Simulation summary

| Formula | Symmetry | Case | Method | Average volume per atom [Å^3/atom] | experiment |
|---|---|---|---|---|---|
| Ge3SeTe2 | Pmmn | (100) biaxial strain, ε = +2% | r2SCAN | 26.7 | - |
| hexagonal LiO | P63/mmc | - | HSE06 | 8.0 | volume 8.47 Å³/atom (diffraction) |